According to vdW-DF3-opt2, Co2TiSi (Fm-3m) has a spin moment of Co of 0.99 μB and a spin moment of Ti of 0.01 μB.
According to vdW-DF3-opt2, perovskite KCoF3 (Pm-3m) has a spin moment of Co of 2.46 μB. In experiments on it, the ordered moment is 3.33 μB (powder, for Co, neutron diffraction).
According to PBE+U, alpha-CoI2 (P-3m1) has a spin moment of Co of 2.55 μB.
At the BEEF-vdW level, inverse spinel CoFe2O4 (Imma) shows a spin moment of Co of 2.45 μB and a spin moment of Fe of 3.60 μB.
At the MS2 level, CoGa3 (P4_2/mnm) shows a spin moment of Co of 0.00 μB.
According to PBEsol with its own U and V, inverse spinel CoGa2O4 (Imma) (r2SCAN+U relaxed structure) has a spin moment of Co of 2.59 μB.
According to DFT-PBE, stannite Cu2CoSnS4 has a spin moment of Co of 1.94 μB.
According to vdW-DF3-opt2, trirutile CoSb2O6 has a spin moment of Co of 2.47 μB. Experiment gives it an ordered moment of 3.3 μB (for Co, give or take 0.2, extrapolated to 0 K, by neutron diffraction).
At the AM05 level, C15 TaCo2 (Fd-3m) shows a spin moment of Co of 0.31 μB.
According to r2SCAN+D3, B2 CoAl (Pm-3m) has a spin moment of Co of 0.54 μB.
At the revPBE+D3 level, CdCl2-type CoCl2 (R-3m) (remark: D3 may have made this false) shows a spin moment of Co of 2.51 μB. Measurements on it find an ordered moment of 3 μB (rhombohedral, for Co, neutron diffraction).
At the AM05 level, LuCoC2 (Amm2) shows a spin moment of Co of 0.00 μB.